First-principles data

DFT-r2SCAN gives the (010) surface of BaRuCoO5 in C2/c (9.3 Å film) (remark: doubtful) an average nearest-neighbor distance ⟨d_NN⟩ of 1.896 Å, a z_max − z_min of the slab's atomic positions of 8.151 Å and a minimum nearest-neighbour distance of 1.721 Å.
DFT-PBEsol predicts that a (100) slab of Ti2IrO5 in C2/m, monoclinic (thickness t = 9.6 Å) has a mean density of states in a window of roughly ±0.2 eV centred on E_F of 0.282 states/eV per atom and a maximum spin magnetic moment on a single atom of 0.000 μ_B.
DFT-r2SCAN predicts that rutile molybdenum dioxide in P4_2/mnm, tetragonal has an atomic volume of 11.5 Å³/atom. Experiment gives MoO2 (P42/mnm) a volume of 11.02 Å³/atom (diffraction).
DFT-r2SCAN predicts that a (001) slab of PtCu in I4_1/amd, tetragonal (thickness t = 20.9 Å) has a WF of 5.40 eV.
DFT-HSE06 gives the (110) surface of Ti2V2Mn in I4/mmm (8.5 Å film) a WF of 4.77 eV.
HISS predicts that Co2Mn3O8 in C2/m, monoclinic has a calculated largest energy gap near the Fermi level of 3.373 eV, a calculated ε(lowest unoccupied) − ε(highest occupied) of 3.373 eV and a maximum spin magnetic moment on a single atom of 2.755 μ_B.
MS0 predicts that Nb at the Pt position in moncheite (platinum ditelluride) (11.1% Nb doping) has a mean density of states in a window of roughly ±0.4 eV centred on E_F of 0.391 states/eV per atom.
r2SCAN+D3(BJ)-ATM predicts that a neutral missing O atom (site 3 of 4) in Ba2Ti5O9 in P4/mmm, tetragonal (32-atom supercell, referenced to the pure elements) has a formation enthalpy of 5.82 eV.
HISS gives a (110) slab of TiNb in I4/mmm, tetragonal (thickness t = 14.7 Å) a WF of 3.35 eV.
DFT-r2SCAN predicts that a (100) slab of RuSn2 in I4/mcm, tetragonal (thickness t = 6.4 Å) has a γ_surf of 0.93 J/m2.
HSE06@PBE predicts that a (100) slab of Zn3SSeTe in Imm2, orthorhombic (thickness t = 4.0 Å) has a calculated E_gap of 2.82 eV.
r2SCAN+SOC gives Au substituting for Ag in Mg2La3Ag in P4/mmm (1 in 4) a mean density of states in a window of roughly ±0.4 eV centred on E_F of 0.967 states/eV per atom.
vdW-DF gives CaIn2 in P6_3/mmc, hexagonal (remark: doubtful: it includes the strain energy of another functional's geometry) a formation energy per atom of -0.42 eV/atom.
DFT-r2SCAN gives Sc substituting for Ta (site 2 of 2) in Ta4VMoC4 in P-1 (1 in 12) a substitution energy of -0.31 eV.
DFT (LDA) predicts that a freestanding sheet of AsP in P3m1, trigonal (1-layer) (remark: doubtful) has a VBM depth below vacuum of 6.08 eV.
DFT-r2SCAN gives a (110) slab of B2 ScPt (thickness t = 9.2 Å) a WF of 3.65 eV.
DFT-HSE06 predicts that Pb at the In position in LiInSi2O6 pyroxene (1 of 4 replaced) (remark: doubtful: it includes the strain energy of another functional's geometry) has a substitution energy of 3.07 eV.
DFT-HSE06 predicts that the (010) surface of Ag2ZnF5 in Cmcm (10.8 Å film) has a WF of 7.95 eV.
DFT-PBEsol predicts that a (001) film of Ti3SiC (about 12 Å thick (on the ordered crystal's own axes), with Nb for the outermost Ti) has a WF of 4.07 eV.
DFT-r2SCAN gives neutral Ir on the Al site in Zr3IrCoNiAl3 in P3, trigonal (27-atom supercell, referenced to the pure elements) a formation enthalpy of 0.58 eV.
PBEsol+D3 gives Mg at the Bi position in demicheleite-(Cl) (bismuth sulfochloride) in Pnma, orthorhombic (25% Mg doping) (remark: doubtful: it relaxed to a cell whose proportions differ from the given one's by over 8%) a net spin magnetic moment per cell of 0.001 μ_B and a maximum spin magnetic moment on a single atom of 0.000 μ_B.
DFT-r2SCAN gives a (100) slab of SrZn3 in Pmmn, orthorhombic (thickness t = 8.6 Å) an average nearest-neighbor distance ⟨d_NN⟩ of 2.721 Å, a z_max − z_min of the slab's atomic positions of 6.742 Å and a minimum nearest-neighbour distance of 2.514 Å.
DFT-r2SCAN gives a (100) slab of Hf4RuRh3 in I4/mmm, tetragonal (thickness t = 4.5 Å) a γ_surf of 1.75 J/m2.
HSE06+D3 gives a freestanding sheet of BiSbS3 in C2/m, monoclinic (1-layer) an energy of cleavage of 0.19 J/m2.
DFT (LDA) predicts that In at the Pd position (4-fold site) in Sr2PtPd3Si4 in C222, orthorhombic (1 of 9 replaced) has a mean density of states in a window of roughly ±0.4 eV centred on E_F of 0.451 states/eV per atom.
PET-OMAD-S (machine-learned potential) predicts that Mg5SeS3Te in Cm has an incompressibility of 64 GPa.
HSEsol gives Mg2Cr2O7 in C2/m, monoclinic (remark: doubtful) a harmonic mean of the directional hole effective masses of 2.517 m₀.
DFT-PBEsol gives Au4Pd3 in Immm, orthorhombic an atomic volume of 15.9 Å³/atom.
DFT-PBEsol gives In2Ti2O7 in C2/m, monoclinic a static dielectric constant of 13.7.
TM gives a neutral Cr-on-Ir antisite in CrIrAl2 in Fm-3m (32-atom cell, from the pure elements) (remark: doubtful: it includes the strain energy of another functional's geometry) a formation enthalpy of 1.80 eV.
DFT-r2SCAN gives FeCoNi2 in Pm a net magnetization of 1.51 μB/atom.
DFT-r2SCAN predicts that Pd3Sn4 in C2/m, monoclinic has a mean density of states in a window of roughly ±0.4 eV centred on E_F of 0.347 states/eV per atom.